With r2SCAN+rVV10, we obtain for Co<sub>2</sub>N (dicobalt nitride) (space group Pnnm) (+1.6% biaxial strain parallel to (001)) a calculated band gap of 0.00 eV.
Calculations on Ga4PAs3 (space group Pm) with r2SCAN0 yield a calculated band gap of 2.44 eV. Measurements on Ga4PAs3 (alloy, F-43m) find a band gap of 1.72 eV (film, photoluminescence).
With GW (G0W0 from r2SCAN), we obtain for BeCd2Se3 (space group P3m1) a calculated band gap of 1.97 eV.
With hybrid DFT (HSE06), we obtain for K<sub>2</sub>HfH<sub>6</sub> (space group P-62m) a calculated band gap of 4.90 eV.
Calculations on alpha-gallium(III) oxide (space group R-3c) ((10-10) biaxial strain, ε<sub>∥</sub> = +3%, ε<sub>⊥</sub> = 0) with hybrid DFT (HSE06) yield a calculated band gap of 3.83 eV. Experiment gives unstrained Ga2O3 (α, corundum, R-3c) a band gap of 5.1 eV.
With hybrid DFT (HSE06), we obtain for Fr2ScInI6 (space group Fm-3m) (on the lattice of Fr2YInI6) a calculated band gap of 3.18 eV.
Calculations on LiScRhSb (space group F-43m) with hybrid DFT (HSE06) yield a calculated band gap of 1.15 eV.
With DFT (PBEsol), we obtain for Cs2Li2ThO4 (space group C2/m) (on the lattice of Rb2Li2ThO4) a calculated band gap of 2.74 eV.
With hybrid DFT (HSE06), we obtain for NaGaGeSe<sub>4</sub> (space group I-4) a calculated band gap of 2.99 eV.
With GW (G0W0 from r2SCAN), we obtain for MgCO<sub>3</sub> (magnesium carbonate) (space group P321) (uniaxial strain ε = +1% along [0001]) a calculated band gap of 8.41 eV.
With hybrid DFT (HSE06), we obtain for MgYZn<sub>2</sub>Ga (space group I-4m2) (using the MgYZn<sub>2</sub>Pb cell parameters) a calculated band gap of 0.00 eV.
Calculations on LiLa<sub>2</sub>AuO<sub>2</sub>Te<sub>2</sub> (space group P-4m2) (using the LiLa<sub>2</sub>AuO<sub>2</sub>Se<sub>2</sub> cell parameters) with DFT (r2SCAN) yield a calculated band gap of 1.68 eV.
Calculations on BaHfP2O8 (space group P-3m1) with revPBE0 yield a calculated band gap of 7.03 eV.
With r2SCAN+rVV10, we obtain for molybdenum(VI) oxide-II (+1.5% biaxial strain parallel to (001)) a calculated band gap of 2.54 eV. Experimentally, unstrained MoO3 (orthorhombic layered, Pnma) has a band gap of 3.0 eV.
Calculations on LaSe<sub>2</sub> (lanthanum diselenide) (space group Immm) (+2.25% biaxial strain parallel to (010)) with r2SCAN0+SOC yield a calculated band gap of 2.72 eV. As measured, LaSe2 (P21/c) has a band gap of 1.06 eV (film, optical transmission).
With hybrid DFT (HSE06), we obtain for Au2AgIn2Sn (space group P-4m2) (-0.75% biaxial strain in the (001) plane) a calculated band gap of 0.00 eV.